First-principles data

Formula, Symmetry, Case, Theory, Remark, Result, lab value
Ba₂Sr₂Ca₃, P1̄, "(010) face, 17.0-Å-thick slab", r²SCAN+SOC, -, D(E) averaged from about 0.2 eV below to about 0.2 eV above E_F 1.395 states/eV per atom, -
MnRhNiGa, F-43m, "neutral Mn vacancy, 32-atom cell", GGA-PBEsol, -, D(E) averaged from about 0.4 eV below to about 0.4 eV above E_F 0.543 states/eV per atom; spin polarization near E_F -5.91 %; total magnetization of the cell 30.49 μB; maximum local spin moment 3.472 μB, -
Ti2Ru4PtAl3, R3m, "(11-20) surface, 8.5 Å film", HSE, -, calculated bandgap 0.0 eV, -
ZnV₂O₄, I4₁/amd, -, r²SCAN, -, D(E) averaged from about 0.4 eV below to about 0.4 eV above E_F 0.457 states/eV per atom; maximum local spin moment 1.727 μB, "ordered moment = 0.65 μB (for V, 1.8 K, neutron powder diffraction)"
Nb₂WS₅Se, Cm, -, r²SCAN, doubtful: it includes the strain energy of another functional's geometry, enthalpy of formation -1.1 eV atom⁻¹, -
Sc₄Ge₂O, I4/mmm, "(100) face, 8.3-Å-thick slab", HSE, -, D(E) averaged from about 0.2 eV below to about 0.2 eV above E_F 0.714 states/eV per atom, -
ordered SrBa₁.₅Ca₀.₅NSb, Fmmm, -, vdW-DF2, -, Voigt–Reuss–Hill shear modulus 30.02 GPa; Young's modulus (Voigt–Reuss–Hill average) 72.14 GPa; energy relative to the composition-weighted average of SrCa₂NSb and SrBa₂NSb in their P4/mmm forms 20.87 meV/atom; Poisson's ratio from the Hill-averaged bulk and shear moduli 0.201; polycrystalline longitudinal sound velocity 4.145 km/s; polycrystalline shear wave velocity 2.535 km/s, -
SrMnNiAs₂, I4̄m2, "(100) face, 6.0-Å-thick slab", GGA-PBEsol, -, mean nearest-neighbor separation 2.478 angstrom; film thickness measured between the outermost atomic centers 4.180 angstrom; smallest interatomic separation 2.232 angstrom, -
NaRhSe₂, R3m, -, MGGAC, -, calculated max. energy gap near E_F 1.329 eV; calculated electronic gap between occupied and empty levels 1.329 eV, -
ordered In₀.₂₅Ga₀.₂₅Al₀.₅P, Amm2, "Ti-on-In substitution (Ti_{In}), 1 of 4 replaced", r²SCAN+rVV10, -, calculated max. energy gap near E_F 1.063 eV; calculated electronic gap between occupied and empty levels 0.185 eV, -
Fe₅Ga, C2/m, "(110) face, 10.4-Å-thick slab", HSE, -, vacuum work function 3.6 eV, -
Zr2Co6B, Fm-3m, -, r²SCAN, -, unit-cell edge length a 7.521 angstrom, -
BaEu₂NiO₅, Immm, "(100) face, 3.8-Å-thick slab", GGA-PBEsol, -, D(E) averaged from about 0.2 eV below to about 0.2 eV above E_F 1.571 states/eV per atom; spin polarization near E_F 100 %; maximum local spin moment 6.260 μB, -
ordered PbSn₂Cd₀.₅Hg₀.₅Te₄, Fmmm, -, HSE, -, calculated bandgap 0.0 eV, -
CaPdCuGa, R3m, "(112̄0) face, 17.1-Å-thick slab", r²SCAN, -, surface energy 1.1 J/m², -
Rb₂K₂CdP₂, R3̄m, "(112̄0) face, 14.5-Å-thick slab", GGA-PBEsol, -, E_vac − E_CBM 2.3 eV, -